Simulation summary

monoclinic ordered Hf0.5Zr0.5I2Cl2 (No. 3), with the lattice vectors of HfZrBr4Cl4; PBE0; calculated smallest direct gap: 3.088 eV
tetragonal RuCoInAl (No. 99); MACE-MPA-0 (machine-learned potential); formation energy: -0.21 eV/atom
Zn5S3Te2 (R3m); DFT (PBEsol); volume: 22.5 Å³/atom
Nb2WMoSi8 (Cmm2); DFT (PBEsol); density of states within about 0.4 eV of the Fermi level: 0.272 states/eV per atom
monoclinic TiPdSi2 (No. 11); DFT (PBEsol); volume: 14.7 Å³/atom
orthorhombic ordered Mg0.4Cd0.2Zn0.4Te (No. 44); DFT (PBEsol) (remark: without LO-TO splitting); highest zone-center phonon frequency: 293 cm-1
berlinite (AlPO4) (P3121), -0.8% biaxial strain in the (0001) plane; DFT (PBEsol); volume: 13.0 Å³/atom; vs measured: unstrained AlPO4 (P3121): volume 12.86 Å³/atom (diffraction)
trigonal MoSeS (No. 164), +1.6% (0001) biaxial strain; rev-vdW-DF2; hole mass (harmonic mean over directions): 0.796 m_e; energy relative to the unstrained cell: 6.847 meV/atom; mean in-plane stress, positive in tension: 3.661 GPa
Ge2BiGa3S8 (C222); SevenNet-0 (machine-learned potential); volume: 21.4 Å³/atom
trigonal ordered Al0.25Ga0.75N (No. 156); revPBE; calculated band gap: 2.40 eV; vs measured: Al0.25Ga0.75N (alloy): optical gap 4.2 eV (film, nanostructure, 10 K, approximate absorption edge, waveguide layer in GaN quantum dot heterostructure, photoluminescence excitation)
TiMoS2Se2 (P3m1); LAK (remark: doubtful: it includes the strain energy of another functional's geometry); formation energy: -0.95 eV/atom
orthorhombic KAgAlF5 (No. 47), +2.25% shear deformation between [001] and [100]; r²SCANh; calculated band gap: 4.79 eV
rhombohedral Al2Ga3N3As2 (No. 160); DFT (LDA); volume: 14.9 Å³/atom
trigonal Pb6O (No. 163), -3% (0001) biaxial strain; DFT (PBE); volume: 28.4 Å³/atom
AlN, +3.6% shear deformation between [0001] and [11-20]; GW (G₀W₀@PBE); calculated band gap: 5.81 eV; vs measured: unstrained AlN (wurtzite, P63mc): band gap 6.2 eV (298 K)
orthorhombic GaB5N4P2 (No. 38); PBE+D3(BJ); formation energy: -0.25 eV/atom